| Crystal | Symmetry | Case | Method | Remark | Result | measured |
|---|---|---|---|---|---|---|
| monoclinic ordered Cd1.5Zn0.5CuO3 | C2 | - | DFT-HSE06 | doubtful | theoretical energy band gap 1.82 eV | - |
| cubic Fr2CsCuF6 | Fm-3m | - | DFT-HSE06 | - | incompressibility 32 GPa | - |
| tetragonal TaMo7 | I4/mmm | - | PET-OMat-S (machine-learned potential) | - | Voigt–Reuss–Hill shear modulus 104.6 GPa; Hill-averaged Young's modulus 274.3 GPa; elastic stiffness constant C11 375.1 GPa; elastic stiffness constant C12 199.0 GPa; elastic stiffness constant C13 152.5 GPa; elastic stiffness constant C33 419.6 GPa | - |
| monoclinic IrRh2Si2 | C2/m | - | vdW-DF3-opt2 | - | electronic density of states near the Fermi level (within about 0.4 eV) 0.252 states/eV per atom | - |
| monoclinic Na2SnCl5F | Cm | - | DFT-r2SCAN | doubtful: the cell and its end members may not have kept one structure | energy of mixing ΔE_mix (reference states: Na2SnF6 and Na2SnCl6, both in space group P-31m) 12.59 meV per atom | - |
| NbAgCu4 | F-43m | - | DFT-r2SCAN | without LO-TO splitting | highest Γ-point phonon frequency 355 cm^-1 | - |
| ZrIn2Al | I-4m2 | - | AM05 | - | volume 20.4 A^3/atom | - |
| Ga3AlP2Sb2 | P3m1 | -1% uniaxial strain along [11-20] | DFT-HSE06 | - | volume 24.5 A^3/atom | - |
| orthorhombic ordered RbLiMg0.5Zn0.5Se2 | C222 | - | MACE-MPA-0+D3(BJ) (machine-learned potential) | - | volume 24.7 A^3/atom | - |
| orthorhombic NbSi2 (niobium disilicide) | Cmcm | -1.2% (001) biaxial strain | DFT-PBEsol | - | minimum optical phonon frequency ω_min at the Γ point (imaginary modes negative) 88.53 cm^-1 | - |
| orthorhombic Cr3Co6In2Ga | Immm | - | DFT-HSE06 | - | electronic density of states near the Fermi level (within about 0.4 eV) 0.374 states/eV per atom; spin polarization near E_F 11.32 %; max. atomic spin moment m_s 3.656 μB | - |
| KAlO3 | P4mm | - | SevenNet-0 (machine-learned potential) | - | volume 14.7 A^3/atom | - |
| MoP2 | C2/m | on the lattice of NbP2 | DFT-r2SCAN | without LO-TO splitting | highest Γ-point phonon frequency 367 cm^-1 | - |
| monoclinic Pb2Ge3C | Cm | under an applied pressure of 6 GPa | DFT (LDA) | - | theoretical energy band gap 0.00 eV | - |
| monoclinic ordered Mg0.25Cd0.25Hg0.5S | Cm | - | DFT-PBEsol | - | electron effective mass 0.07 mₑ | - |
| monoclinic ordered BaSn0.5Ge0.5O3 | P21 | - | DFT-r2SCAN | - | volume 17.8 A^3/atom | - |
| PdAg3Zn4 | P4/mmm | - | DFT-HSE06 | - | theoretical energy band gap 0.00 eV | - |
| YSbSe | I4/mmm | - | r²SCAN-L | - | E_f -1.43 eV/atom | - |
| LuZnAl | Imma | - | PET-OMAD-S (machine-learned potential) | - | E_f -0.46 eV/atom | - |
| B2 RhAl | Pm-3m | -3% biaxial strain in the (110) plane | DFT (LDA) | - | minimum optical phonon frequency ω_min at the Γ point (imaginary modes negative) 275.4 cm^-1 | - |
| CdInGaTe2S2 | P1 | - | DFT-r2SCAN | without LO-TO splitting | highest Γ-point phonon frequency 323 cm^-1 | - |
| monoclinic InAl3BiAs3 | Pm | - | PET-MAD-S 1.6 (machine-learned potential) | - | volume 26.4 A^3/atom | - |
| BaPtGa | P63/mmc | on the lattice of SrPtGa | DFT-HSE06 | - | electronic density of states near the Fermi level (within about 0.2 eV) 0.610 states/eV per atom | - |
| tetragonal Ba2Sr2Bi2O | I4/mmm | - | HSE12+SOC | - | m_h* (harmonic average over directions) 0.187 mₑ; Voigt–Reuss–Hill shear modulus 22.62 GPa; Hill-averaged Young's modulus 56.41 GPa; elastic stiffness constant C11 76.29 GPa; elastic stiffness constant C12 17.23 GPa; elastic stiffness constant C13 22.78 GPa | - |
| orthorhombic NbMo2Ru | Ama2 | - | vdW-DF-cx | - | electronic density of states near the Fermi level (within about 0.2 eV) 0.960 states/eV per atom | - |
| hexagonal KHI2 | P63/mmc | - | DFT-PBEsol | - | mean clamped-ion dielectric constant 2.815; n_∞ (orientational average) 1.678; double refraction (n_e − n_o) 0.399 | - |
| NaPS2 | Cc | - | DFT-r2SCAN | - | mean clamped-ion dielectric constant 4.612; n_∞ (orientational average) 2.148 | - |
| HfZr2Ni | P4/mmm | - | HISS | - | volume 19.5 A^3/atom | - |
| monoclinic Hf5ZrGa3O3 | Cm | - | DFT-r2SCAN | - | E_f -1.44 eV/atom | - |
| alpha-gallium nitride | - | - | DFT-PBEsol | - | lattice parameter a 3.181 Å; unit cell dimension c 5.184 Å; ρ 6.120 g/cm³; nearest-neighbor distance averaged over all atoms 1.945 Å; mean nearest-neighbour (NN) distance of nitrogen for a coordination number of 4 1.947 Å | a = 3.189, c = 5.185 Å (hexagonal), density 6.1 g/cm³ (wurtzite, 300 K) |
| α-tungsten diphosphide | - | -3% uniaxial deformation along [100] | DFT-r2SCAN | - | theoretical energy band gap 0.00 eV | unstrained WP2 (Cmc21): band gap 0 eV (a metal, no gap) |
| hexagonal CsCdSb | P63/mmc | - | DFT-HSE06 | - | theoretical minimum direct band gap 0.633 eV | - |